DFT results

monoclinic SrC2 (space group C2/m, no. 12)
functional: PBEsol
volume: 19 Å³/atom
experiment: SrC2 (I4/mmm): volume 19.09 Å³/atom (diffraction)

RhAl2In (space group I-4m2)
functional: vdW-DF2
volume: 18 Å³/atom

cubic Cu3Sn (space group Pm-3m, no. 221)
functional: TPSS
volume: 14 Å³/atom
experiment: Cu3Sn (Cmcm): volume 14.29 Å³/atom (293 K, diffraction)

hexagonal Nd2AuZnSi2 (space group P-6m2, no. 187), under 2 GPa pressure
functional: HSE06
remark: doubtful: the run may have ended in a false, metastable or unconverged electronic or spin state
volume: 22 Å³/atom

monoclinic CsNaCdO2 (space group C2/m, no. 12)
functional: MACE-MPA-0 (machine-learned potential)
volume: 20 Å³/atom

hexagonal HfAgSn (space group P63mc, no. 186)
functional: MACE-MPA-0 (machine-learned potential)
volume: 21 Å³/atom

monoclinic LuAlO3 (space group P21/m, no. 11)
functional: LDA
volume: 12 Å³/atom

trigonal ZrPt2S3Se3 (space group P3m1, no. 156)
functional: r2SCAN+D3(BJ)
volume: 21 Å³/atom